DFT results

crystal	space group	system	method	remark	result	measured
Hg3MgS2Se2	R3m	-	HSE06	-	calculated energy gap 0.50 eV	-
indium beta-alumina (Al11InO17)	-	+2% biaxial strain in the (10-10) plane	PBEsol	without LO-TO splitting	highest Γ-point phonon frequency 939 cm^-1	-
Mn-Co compound MnCo3	P-6m2	on the lattice of WCo3	PBEsol	-	magnetic moment 2.00 μB per atom	unstrained Co0.75Mn0.25 (alloy, Fm-3m): saturation moment per atom 0.5 μB (magnetisation)
Rh-Ni compound Rh4Ni3	Cm	-	optPBE-vdW	-	magnetic moment 0.35 μB per atom	-
Ni-Pd-Al compound Ni3Pd2Al	C2/m	-	HSE06	-	calculated energy gap 0.00 eV	-
Al2PAs	Pmn21	-1.2% uniaxial strain along [010]	HSE06	-	calculated energy gap 2.28 eV	-
C4F6	R-3m	at 3 GPa	LDA	doubtful	direction-averaged hole mass mh (harmonic mean) 5.365 mₑ	-
CdAs2 (cadmium arsenide)	I4122	-1% biaxial strain in the (110) plane	mBEEF	-	calculated energy gap 0.55 eV	unstrained CdAs2 (tetragonal, I4122): band gap 1.0 eV
Y-Co-Ir-Pd compound Y4CoIrPd	P2/m	-	SevenNet-l3i5 (machine-learned potential)	-	heat of formation -0.58 eV per atom	-
Nb-Bi compound Nb5Bi	Cmmm	-	BEEF-vdW	-	N(E) within ~0.2 eV of EF 0.865 states/eV per atom	-
C2H6Zn	P21/c	at 2 GPa	HSE06+D3	-	d_max from H to its first coordination shell 1.093 angstrom; relative volume variation -15.49 %	-
MoIr2Co	Cmcm	+1.5% biaxial strain in the (001) plane	r2SCAN	-	calculated energy gap 0.00 eV	-
TlFeSe2 (thallium iron selenide)	C2/m	-2% uniaxial strain along [010]	HSE03	not the ground state; doubtful: this method may have relaxed the cell to another structure than the given one	N(E) within ~0.2 eV of EF 0.300 states/eV per atom	-
Ba-Co-Zn compound BaCoZn3	Pm-3m	-	PBEsol	-	volume 20.5 Å^3/atom	-
Ti2O3 (titanium oxide)	Ia-3	on the lattice of Mn2O3	PBEsol+SOC	-	magnetic moment 0.33 μB per atom	-
Co3NiGe3Si	R3	-1.6% biaxial strain in the (10-10) plane	PBEsol	-	N(E) within ~0.2 eV of EF 0.419 states/eV per atom; total energy per atom referenced to zero strain 6.528 meV per atom; average in-plane normal stress (+ tensile, − compressive) -5.743 GPa	-
HgZnTe2 (mercury zinc telluride)	P63mc	-	PET-OMat-S (machine-learned potential)	-	volume 33.1 Å^3/atom	-
Mg2PN3	Cmc21	-	GAM	-	Debye temperature (elastic) 820.6 K	-
WPt3	P4/mmm	-	TPSS	-	N(E) within ~0.2 eV of EF 0.736 states/eV per atom; ⟨vF⟩ 5.437 10⁵ m/s	-
CrPd6In	P4/mmm	-	GAM	-	calculated energy gap 0.00 eV	-
Nb-Mn compound Nb5Mn	Cmmm	-	r2SCAN	-	N(E) within ~0.2 eV of EF 0.931 states/eV per atom	-
Tl2RhF6 (thallium rhodium fluoride)	Fm-3m	-3% uniaxial strain along [110]	r2SCAN	-	volumetric mass density 6.731 g/cm³; mean nearest-neighbour distance 2.140 angstrom; shortest Rh–neighbor distance in the first coordination shell 1.902 angstrom; d_max from Rh to its first coordination shell 1.957 angstrom; mean lateral strain ε_lat 2.455 %	-
Cd3Al2Se6 (cadmium aluminum selenide)	R3	-	MACE-MPA-0 (machine-learned potential)	-	bulk modulus K 31 GPa	-
Li14MnCuO9	P3	+3% biaxial strain in the (0001) plane, other dimensions held	HSE06	-	magnetic moment 0.24 μB per atom	-
Fe6AlGe (iron aluminum germanide)	P4/mmm	-	PBEsol	-	heat of formation -0.16 eV per atom	-
TiNbSb	I4mm	-	vdW-DF3-opt1	doubtful: it includes the strain energy of another functional's geometry	heat of formation -0.33 eV per atom	-
PdAgZnIn	F-43m	-	optB86b-vdW	-	volume 16.7 Å^3/atom	-
Ta2AsP	Imm2	Imm2 order with 17% unlike pairs	PET-OMat-S (machine-learned potential)	-	volume 16.8 Å^3/atom	-
Li2AgF3 (lithium silver fluoride)	P-3m1	at 4.5 GPa	EV93	-	median of the optical transition energies 9.850 eV	-
ScAsO4	P21/c	-	TASK	-	direction-averaged hole mass mh (harmonic mean) 2.073 mₑ	-
LiNbO3-type ZnGeO3	-	at 4.5 GPa	HSE06	-	volume 9.3 Å^3/atom	-
HgInBr4 (mercury indium bromide)	P-1	-	GW (G0W0@r2SCAN)	-	calculated lowest direct band-gap energy E_dir 4.196 eV	-